At the r2SCAN level, the IrKSe₂ (101̄0) surface in P3̄m1, no. 164 shows an E_surf of 0.58 J/m^2.

At the r2SCAN level, Sn₃Ca₂O₈ in C2/m, no. 12 shows a bulk modulus B0 of 122 GPa.

According to r2SCAN, beta-CdP2 in P43212 has a cell volume per atom of 23.4 Å3/atom. When CdP2 (P43212) is measured, the volume is 23.04 Å³/atom (diffraction).

At the HSE06 level, Bi2S6O21 in P-1 shows a calculated minimum vertical gap between the valence and conduction bands of 5.98 eV.

At the r2SCAN level, MoZnSr₂O₆ in I4/m, no. 87 shows a cell volume per atom of 12.4 Å3/atom. As measured, it has a volume of 12.46 Å³/atom (diffraction).

According to HSE06, CaGe4O9 in C2 has a calculated Eg of 4.08 eV.

At the r2SCAN+rVV10 level, Ga₂SiSe in I4̄2d, no. 122 (remark: the crystal is unstable) shows an energy released on O₂ uptake of 9.33 eV per molecule.

According to r2SCAN, MnMoP in Pnma, no. 62 has a mean Li half-cell voltage on discharge to 0.05 V of 0.55 V, a Li storage capacity down to 0.05 V of 442 mAh/g and a volume change on Li uptake down to 0.05 V of 134 %.